Compound & Space group & System & Method & Remark & Result & lab value \\
\hline
triclinic BHO2 & P1, no. 1 & - & r²SCAN & - & modulus of rigidity 73 GPa; elastic modulus 164 GPa & - \\
1T-Se2Ta & - & - & DFT-LDA & - & formation enthalpy -0.82 eV atom⁻¹ & - \\
orthorhombic O2Sb2Sr5 & Ima2, no. 46 & - & HSE & - & calculated E_gap 1.98 eV & - \\
rhombohedral BaMn4O12Sr3 & R-3m, no. 166 & - & a learned potential, harmonic, on a structure that the potential relaxed and DFT didn't & - & lowest zone-center optical phonon frequency (MLIP, imaginary shown as negative) -199 cm^-1; ω_max(Γ) (MLIP, no LO-TO splitting) 777 cm^-1; MLIP-predicted frequency of the softest cell-doubling mode (negative for an unstable mode) -103 cm^-1; largest imaginary phonon frequency from a machine-learning potential (given as negative, 0 if none) -199 cm^-1; maximum phonon frequency (machine-learning potential) 788 cm^-1 & - \\
rhombohedral B8Hf3O24SiSr4(01-15) slab & R-3, no. 148 & - & r²SCAN & - & surface energy 0.92 J/m2 & - \\
orthorhombic AlGe5Ni3Zn & Immm, no. 71 & - & r²SCAN & - & calculated density 7.11 g cm⁻³; E_hull (compound itself excluded from the hull) 145 meV atom⁻¹; energy of cohesion 3.95 eV atom⁻¹; density of states at the Fermi level 0.31 per eV per atom & - \\
BaSr2BiF4 & P4mm & (201) surface & r²SCAN & - & surface energy 0.58 J/m2 & - \\
La3SiN4F & Pnma & - & r2SCANh & - & ε_s 28.4 & - \\
hexagonal BiPt2Ra6Tl & P-6, no. 174 & - & r2SCAN+rVV10 & - & calculated density 8.80 g cm⁻³; E_hull (compound itself excluded from the hull) 5 meV atom⁻¹; energy of cohesion 3.40 eV atom⁻¹; density of states at the Fermi level 0.15 per eV per atom & - \\
tetragonal O6Rh2V & P42/mnm, no. 136 & - & r²SCAN & - & formation enthalpy -1.53 eV atom⁻¹ & - \\
RbPd2Te3 & R-3m & - & HSE & - & calculated E_gap 0.56 eV & - \\
KLaSn2Te2O12 & P312 & temperature: 300, mass of: K, mass: 138.9 & Boltzmann equation in r2SCAN, with K's mass set to 138.9 & - & wave-like tunneling fraction of the lattice thermal conductivity at 300 K from the Boltzmann transport equation in r2SCAN with the mass of one element altered 6.07 %; r2SCAN BTE 4ph share of heat-carrying phonon scattering at T = 300 K with mass substitution on one element 8.8 %; κ-weighted median phonon MFP at 300 K with mass substitution on one element (Boltzmann transport, r2SCAN meta-GGA) 16.0 nm; κ_ph,a (300 K, r2SCAN BTE, modified mass for one atomic species) 5.14 W m⁻¹ K⁻¹; b-axis lattice thermal conductivity at 300 K (BTE, r2SCAN) with the atomic mass of one element changed 5.14 W m⁻¹ K⁻¹; lattice thermal conductivity along the c axis at 300 K (BTE, r2SCAN, one element's mass modified) 0.95 W m⁻¹ K⁻¹ & - \\
orthorhombic GeIrP & Pmn21, no. 31 & - & HSE & - & volume 15.7 A^3/atom & - \\
trigonal Mg3O18Pt5Sr3Ti & P312, no. 149 & temperature: 300 & Boltzmann equation in r2SCAN & - & Tr(κ_L)/3 at 300 K from DFT (r2SCAN) and the Boltzmann transport equation 7.23 W m⁻¹ K⁻¹; lattice thermal conductivity along the least conductive direction at 300 K (r2SCAN) 1.81 W m⁻¹ K⁻¹; lattice thermal conductivity anisotropy κ_max/κ_min at 300 K (r2SCAN) 5.5; r2SCAN average phonon linewidth-to-frequency ratio at 300 K 1.3 % & - \\
AlGe2Te & P-3m1 & - & r2SCAN+rVV10 & - & formation enthalpy -0.25 eV atom⁻¹ & - \\
tetragonal Ba4PdSb2 & I-42d, no. 122 & - & HSE & - & calculated E_gap 0.86 eV & - \\
orthorhombic LuMn2PbTe8 & Amm2, no. 38 & - & r2SCAN+rVV10 & - & site magnetic moment (max.) 4.18 μB; spontaneous magnetization 0.00 T; abs(P(E_F)) 0.00 %; ferromagnetic stabilization energy relative to the lowest competing magnetic order -387 meV per magnetic atom & - \\
tetragonal Ge2O6Ti & P42/mnm, no. 136 & - & HSE & - & net spin moment 0.00 μ_B/atom & - \\
tetragonal LaO3Sr2 & I4/mmm, no. 139 & - & r2SCAN+rVV10 & - & width of the transparency window above the lowest plasmon 0.47 eV; photon-energy span of the hyperbolic band 0.00 eV; chroma 51; lightness in CIE L*a*b* colour space 38; a* (CIE 1976 L*a*b*) 48; b* (yellowness/blueness) 18 & - \\
tetragonal CFeTh & P42/mmc, no. 131 & - & r²SCAN & - & volume 17.4 A^3/atom & - \\
K3BaMn6Ga2As8 & P-3m1 & - & r²SCAN & - & volume 24.3 A^3/atom & - \\
Sm5Ir3 & P4/ncc & (301) surface & r²SCAN & perhaps lowered by a distortion & surface energy 1.16 J/m2 & - \\
orthorhombic Ga4GeHfTaZn & Pmm2, no. 25 & spin-orbit: if heavy & the Boltzmann equation for a metal (on r2SCAN's electron-phonon coupling, with PBEsol's spin-orbit correction) & - & electron-phonon resistivity ρ_e-ph at T = 300 K 15.02 μΩ cm; phonon-limited resistivity at 300 K along the most conductive direction (r2SCAN, with any spin-orbit correction) 10.31 μΩ cm; ratio of worst-direction to best-direction resistivity in r2SCAN, after any SOC correction 3.44; conduction-electron mean free path at 300 K calculated with r2SCAN plus any correction for spin-orbit interaction 22.5 nm; electron Drude lifetime τ_D at T = 300 K from r2SCAN, with spin–orbit correction if any 29.2 fs; ρ(300 K) for 8 nm × 8 nm wire (r2SCAN, SOC-corrected where applicable) 37.6 μΩ cm & - \\
MnPtO4 & P21212 & - & r2SCAN+U & - & ferromagnetic stabilization energy relative to the lowest competing magnetic order -17 meV per magnetic atom & - \\
triclinic Br5Ga3O & P-1, no. 2 & element: O & the Bethe-Salpeter equation for an X-ray absorption spectrum (on r2SCAN's bands) & - & O K-edge XANES first-peak cross section (BSE) 2.80 Mb & - \\
A15 SbTa3(211) slab & - & - & r²SCAN & - & surface energy 2.06 J/m2 & - \\
LiAlF4 & P21/c & (11-1) surface & r2SCAN+rVV10 & - & surface energy 0.75 J/m2 & - \\
orthorhombic CaO4Sc2 & Imma, no. 74 & - & r²SCAN & - & volume 13.2 A^3/atom & CaO4Sc2 (Pnma): volume = 12.20 Å³/atom (diffraction) \\
monoclinic C2Mo3 & C2/m, no. 12 & - & r²SCAN & - & logarithmic average phonon frequency ω_log in r2SCAN 19.1 meV; clean-limit London penetration depth (r2SCAN) 80 nm; r2SCAN superconducting coherence length in the clean limit 8 nm; spread of SC gap Δ(k) over the FS, r2SCAN 30 %; λ⟨ω²⟩ (r2SCAN) 1090 meV² & - \\
orthorhombic SSeTl2 & Fmmm, no. 69 & - & HSE06, with r2SCAN's spin-orbit correction & - & calculated photodiode band gap 0.67 eV & - \\
tetragonal CrSi2 & I4/mmm, no. 139 & - & r²SCAN & - & net spin moment 0.00 μ_B/atom & - \\
rhombohedral AgNbO3 & R3c, no. 161 & - & G0W0 with the Bethe-Salpeter equation (from r2SCAN) & - & calculated E_g^opt (G0W0+BSE) 3.27 eV; lowest G₀W₀-BSE excitation energy at Q = 0 3.32 eV; calculated exciton binding energy E_b accounted for in the optical band gap 0.37 eV & AgNbO3 (phase not stated): band gap = 2.86 eV \\